DFT results

HSE gives O-site S (3-fold site) in beta-silver gallium oxide (1 of 16 replaced) a calculated widest gap near the Fermi level of 1.411 eV and a calculated gap between filled and empty levels of 1.411 eV. Experiment gives undoped AgGaO2 (β, Pna21) a band gap of 2.1 eV.
r2SCAN+D3(BJ) predicts that magnesium orthosilicate [Cmc21, No. 36] has a calculated widest gap near the Fermi level of 5.881 eV and a calculated gap between filled and empty levels of 5.881 eV. In experiments on Mg2SiO4 (forsterite, Pnma), the optical gap is 7.5 eV (single crystal, onset of absorption, possibly excitonic, band gap may be higher, optical transmission).
r²SCAN gives In3S6Sc [R3, No. 146] a calculated widest gap near the Fermi level of 1.887 eV and a calculated gap between filled and empty levels of 1.887 eV.
r2SCAN+D3(BJ) predicts that a neutral S vacancy (site 4 of 4) in WMo3S8 [P-6m2] (48-atom cell) has a calculated widest gap near the Fermi level of 0.244 eV and a calculated gap between filled and empty levels of 0.244 eV.
HSE gives Cl6K2ScTl [R3, No. 146] a calculated widest gap near the Fermi level of 4.768 eV and a calculated gap between filled and empty levels of 4.768 eV.
HISS gives a neutral Ta-on-Nb antisite (site 3 of 3) in TaNb3O10 [P1] (28-atom cell) a calculated widest gap near the Fermi level of 4.597 eV and a calculated gap between filled and empty levels of 4.597 eV.
HSE06+D3(BJ) gives As-site Bi in AsInS3 [Pnma, No. 62] (1 of 8 replaced) a calculated widest gap near the Fermi level of 1.571 eV and a calculated gap between filled and empty levels of 1.571 eV.
DD-RSH-CAM predicts that Sb substituting for S in Mg5SSe4 [Immm] (1 in 7) (remark: doubtful) has a calculated widest gap near the Fermi level of 1.355 eV.
LDA predicts that GeSi13 [C2, No. 5] has a calculated widest gap near the Fermi level of 0.462 eV and a calculated gap between filled and empty levels of 0.462 eV.
HSE predicts that Br substituting for Se (4-fold site) in CaCr2Se4 [P2/m] (1 in 16) (remark: doubtful) has a calculated widest gap near the Fermi level of 0.547 eV.
evGW0@r2SCAN gives Al-site Tl (site 1 of 5) in Al5As8Ga2In [Cm, No. 8] (1 of 10 replaced) a calculated widest gap near the Fermi level of 1.720 eV and a calculated gap between filled and empty levels of 1.720 eV.
optPBE-vdW predicts that a neutral N vacancy in LaHfNO2 [I212121] (30-atom cell) has a calculated widest gap near the Fermi level of 1.186 eV and a calculated gap between filled and empty levels of 0.000 eV. Experimentally, undoped LaHfNO2 (Pnma) has a band gap of 3.35 eV.
r2SCAN+D3(BJ)-ATM gives a neutral vacancy on the O sublattice (site 1 of 4) in MgO7Zn6 [Imm2, No. 44] (supercell of 28 atoms) a calculated widest gap near the Fermi level of 1.314 eV and a calculated gap between filled and empty levels of 1.314 eV.
r²SCAN predicts that S-site Sb (site 4 of 5) in Cd2S5Se2Zn5 [R3m, No. 160] (1 of 15 replaced) has a calculated widest gap near the Fermi level of 0.661 eV and a calculated gap between filled and empty levels of 0.000 eV.
GGA-PBEsol predicts that Pb substituting for Na in CsRbNa2S2 [P4mm] (1 in 8) (remark: doubtful: the moment doesn't fit the electron count, so bands are partly filled on this k-mesh) has a calculated widest gap near the Fermi level of 1.604 eV and a calculated gap between filled and empty levels of 0.000 eV.
GGA-PBEsol predicts that Au-site Zn in As2Au3CsRb2 [R-3m, No. 166] (1 of 12 replaced) has a calculated widest gap near the Fermi level of 1.065 eV and a calculated gap between filled and empty levels of 0.000 eV.
BEEF-vdW predicts that Al-site Ge in Al2SrTe4 [Cccm, No. 66] (1 of 8 replaced) has a calculated widest gap near the Fermi level of 0.597 eV and a calculated gap between filled and empty levels of 0.000 eV.
rMS-RPBEl predicts that La-site Y in monoclinic lanthanum vanadate (1 of 4 replaced) has a calculated widest gap near the Fermi level of 3.749 eV and a calculated gap between filled and empty levels of 3.749 eV. In experiments on undoped LaVO4 (monoclinic monazite, P21/c), the band gap is 3.5 eV (powder).
evGW@r2SCAN predicts that lithium niobite (LiNbO2) has a calculated widest gap near the Fermi level of 2.747 eV and a calculated gap between filled and empty levels of 2.747 eV.
r²SCAN gives Ti substituting for Ta in K3TaSeTe3 [R3m] (1 in 4) a calculated widest gap near the Fermi level of 1.619 eV and a calculated gap between filled and empty levels of 0.000 eV.
HSE predicts that a neutral H interstitial defect in aluminum monoxycarbide [I-42d, No. 122] (supercell of 32 atoms) has a calculated widest gap near the Fermi level of 2.636 eV and a calculated gap between filled and empty levels of 0.000 eV.
DD-RSH-CAM gives O-site S (2-fold site) in As2HfMnO8 [I-4m2, No. 119] (1 of 24 replaced) (remark: not the ground state) a calculated widest gap near the Fermi level of 5.395 eV, a calculated gap between filled and empty levels of 5.395 eV, a net spin moment of the cell of 15 μB and a largest spin moment on one atom of 4.593 μB.
GW (G₀W₀@r2SCAN) predicts that N-site C (next to 2 Ga and 2 In) in Ga3InN4 [Pmm2, No. 25] (1 of 16 replaced) has a calculated widest gap near the Fermi level of 0.981 eV and a calculated gap between filled and empty levels of 0.981 eV. In experiments on Ga3InN4 (alloy, P63mc), the band gap is 2.55 eV (film, 105 nm, 295 K, optical transmission).
r2SCAN0 gives a neutral O interstitial defect in Al5As4InP2 [Pm, No. 6] (supercell of 24 atoms) a calculated widest gap near the Fermi level of 2.830 eV and a calculated gap between filled and empty levels of 2.830 eV.